Computed values

Task: estimate the r2SCAN+rVV10 result for Cs3SbS2F4 (P1).
Answer: crystallographic density Dx 4.14 g/cm^3 and energy above the convex hull of competing phases 56 meV/atom

Task: estimate the r2SCAN meta-GGA result for Na2BiAsO6 (R-3).
Answer: average volume per atom 11.3 Å3/atom

Q: What does HSE06 hybrid DFT give for LaSnF7 (Pmmn)?
A: The computed VBM–CBM gap is 7.04 eV.

Q: What does r2SCAN meta-GGA give for LaAuTe (Pnma)?
A: The average volume per atom is 29.3 Å3/atom.

Q: What does HSE06 hybrid DFT give for RuB2 (Pnma)?
A: The computed VBM–CBM gap is 0.70 eV.
Experimentally, RuB2 (Pmmn) has a band gap of 0 eV (a metal, no gap).

Q: What does r2SCAN+rVV10 give for CsY(CN2)2 (R-3m)?
A: The average volume per atom is 17.2 Å3/atom.

Q: What does PBE0 give for SmZrF7 (P21)?
A: The crystallographic density Dx is 4.22 g/cm^3 and the energy above the convex hull of competing phases is -2 meV/atom.

Task: estimate the r2SCAN+rVV10 result for LiFeSe2 (R3m).
Answer: maximum local moment m_max 3.49 μ_B, saturation magnetization 0.00 T and energy gain of the FM state over the most stable alternative spin configuration -256.7 meV per magnetic atom

Task: estimate the G₀W₀@r2SCAN result for Mg(ClO4)2·4H2O (C2/m).
Answer: lowest direct r2SCAN+G0W0 bandgap 9.83 eV and r2SCAN-based G0W0 direct–fundamental gap difference 0.05 eV

Task: estimate the r2SCAN meta-GGA result for Th2Rh3Ge5 (Ibam).
Answer: total magnetic moment per atom 0.00 μB/atom

Q: What does DFT (PBE) give for NaY2CoO6 (P21/c)?
A: The formation enthalpy is -2.25 eV per atom.

Q: What does DFT (PBE) give for Sm2MgO2Se2 (P42/nmc)?
A: The formation enthalpy is -2.49 eV per atom.

Q: What does DFT (PBE) give for Gd2MoO4N (C2/m)?
A: The crystallographic density Dx is 7.16 g/cm^3, the energy above the convex hull of competing phases is 33 meV/atom and the cohesive energy (E_coh) is 6.51 eV per atom.

Q: What does r2SCAN+U give for VO2 (Im-3m)?
A: The crystallographic density Dx is 1.70 g/cm^3, the energy above the convex hull of competing phases is 142 meV/atom and the density of states at the Fermi energy is 0.27 per eV per atom.
When VO2 (monoclinic, P21/c) is measured, the density is 4.65 g/cm³ (X-ray density).

Task: estimate the r2SCAN+U result for BaMnSi2O6 (Pmn21).
Answer: average volume per atom 15.2 Å3/atom

Task: estimate the DFT (PBEsol) result for RhPdH3 (R3m).
Answer: formation enthalpy -0.11 eV per atom

Q: What does r2SCAN meta-GGA give for CdFeMo2O8 (P2)?
A: The formation enthalpy is -1.90 eV per atom.

Q: What does HSE06 hybrid DFT give for PbAu2Cl4 (P-1)?
A: The computed VBM–CBM gap is 2.69 eV.

Q: What does r2SCAN+rVV10 give for In5P3Te3 (Pmm2)?
A: The formation enthalpy is -0.37 eV per atom.

Task: estimate the HSE06 hybrid DFT result for Rb2AgFeF6 (Fm-3m).
Answer: maximum local moment m_max 4.11 μ_B, saturation magnetization 0.00 T and energy gain of the FM state over the most stable alternative spin configuration -3 meV per magnetic atom

Q: What does DD-RSH-CAM with spin-orbit coupling give for ordered CsI0.8Br0.2 (R-3m)?
A: The computed Eg^dir − Eg (DD-RSH-CAM) is 0.00 eV.

Q: What does r2SCAN meta-GGA give for Hf3Ni2Ru3B2 (P2/m)?
A: The total magnetic moment per atom is 0.00 μB/atom.

Q: What does r2SCAN meta-GGA give for SrCaGe (Pnma)?
A: The formation enthalpy is -0.67 eV per atom.

Task: estimate the r2SCAN+U result for Li3Ag2FeCl8 (P-3m1).
Answer: total magnetic moment per atom 0.00 μB/atom